formula, symmetry, system, measured, theory, remark, result
CaCu5-type LaCo5, P6/mmm, -, "saturation moment per atom 1.18 μB (CaCu5 type, 4.2 K)", DFT-LDA, -, net spin moment 1.1 μ_B/atom
ScInGa2N4, Pm, -, -, PET-OMat-S (machine-learned potential), -, ΔH_f -0.6 eV per atom
Rb2LiInCl6, P4/mmm, on the lattice of Cs2LiInCl6, -, PET-OMat-S (machine-learned potential), -, bulk modulus B_0 11 GPa
WMn, Cmmm, shear strain of +1.12% between the [100] and [001] directions, -, DFT-LDA, -, net spin moment 0.6 μ_B/atom
B2NP, P-6m2, -, -, PET-OMat-S+D3(BJ) (machine-learned potential), -, elastic constant C11 425.0 GPa; elastic constant C12 244.7 GPa; elastic constant C13 -7.79 GPa; elastic constant C33 31.13 GPa; elastic constant C44 -0.38 GPa
KMgNiO6I, P312, -, -, r²SCAN, -, m_e* 0.70 m_0
calcia, -, -, "volume 13.97 Å³/atom (293 K, diffraction)", r²SCAN, -, V/N 14 Å3/atom
ZrNb3C2N2, P-3m1, "P-3m1 ordered phase, 25% dissimilar pairs", -, GGA-PBEsol, -, V/N 11 Å3/atom
copper(I) tetrathiophosphate, Pm, under biaxial strain of -0.8% in the (001) plane, -, DFT-LDA, -, DOS within ~0.2 eV of E_F 0.351 states/eV per atom; strain-induced change in total energy 1.293 meV per atom; mean biaxial stress (tension positive) -1.558 GPa
Pb2BiTaS6, C2/m, -, -, PET-OMat-S (machine-learned potential), -, V/N 25 Å3/atom
tetragonal yttrium oxide chloride, -, shear strain of +2.25% between the [001] and [100] directions, -, r²SCAN, -, static dielectric constant κ 16
Cs2Ga2SO3, R-3m, -, -, DFT-LDA, without LO-TO splitting, highest-frequency Γ mode without LO–TO splitting 909 1/cm
SrSnPb2, P4/mmm, -, -, r²SCAN, -, V/N 30 Å3/atom
BaSc2SnO6, R32, P = 4 GPa, -, PET-OMat-S (machine-learned potential), -, V/N 13 Å3/atom
wurtzite BP, P63mc, -2% biaxial strain in the (0001) plane, "unstrained BP (zinc blende, F-43m): band gap 2.0 eV", HSE06@PBE, -, theoretical energy band gap 1.5 eV
ordered ZrS1.5Se0.5, -, "nanosheet, at the lattice parameters of Sn2S3Se", -, GGA-PBEsol, -, mean nearest-neighbour distance 2.569 angstrom; distance between the outermost atomic planes 3.044 angstrom; Zr-site bond length averaged over the 6 nearest neighbours 2.586 angstrom